Simulation summary

Task: estimate the PBEsol result for Sn2SiGe3 in P3m1.
Answer: lattice constant a 4.190 Å and lattice constant c 10.28 Å

Q: What does HSE06@PBE give for the B2 RbCl (110) surface (t_film = 16.5 Å)?
A: The electron affinity is 0.9 eV.
When RbCl (Fm-3m) is measured, the electron affinity is 0.5 eV (film, photoelectric yield with synchrotron radiation).

Q: What does PBE+D3(BJ) give for HfSbCl in P3m1?
A: The density of states within about 0.2 eV of the Fermi level is 0.550 states/eV per atom.

Task: estimate the LDA result for Y2Sc3AlN6 in Pmmm (remark: doubtful: it includes the strain energy of another functional's geometry).
Answer: energy of formation -2.0 eV per atom

Q: What does PBE give for the MnSnGe (100) surface in P4/nmm (t_film = 6.5 Å) (remark: not the ground state)?
A: The mean distance to the nearest neighbour is 2.574 Å, the distance between the film's outermost nuclei is 4.831 Å and the shortest distance between two atoms is 2.414 Å.

Task: estimate the PBE result for an isolated sheet of BP.
Answer: theoretical band gap 0.9 eV

Q: What does BLYP give for a neutral P vacancy in wurtzite InP in P63mc (36-atom cell, In-rich) (remark: doubtful: it includes the strain energy of another functional's geometry)?
A: The defect formation energy is 1.4 eV.

Task: estimate the WC result for a sheet of Zr3SnS8 in P-3m1 (3 layers) (remark: doubtful).
Answer: density of states within about 0.2 eV of the Fermi level 0.110 states/eV per atom

Q: What does PBEsol give for a neutral C vacancy (VC) (next to 3 Si) in Pt2Si3C3Sn2 in P3m1 (40 atoms per supercell)?
A: The mean outward shift of the defect site's first shell of neighbours is 0.112 Å and the largest shift of a host atom is 0.548 Å.

Task: estimate the PBE result for a sheet of Al4InGaSe6 (remark: doubtful).
Answer: electron affinity 3.8 eV

Task: estimate the PBEsol result for the NbP (110) surface in I4_1md (t_film = 8.2 Å).
Answer: surface energy 2.5 J/m²

Q: What does PBE give for KNaSbNbO6 in F-43m?
A: The mean electron mass is 0.35 electron masses.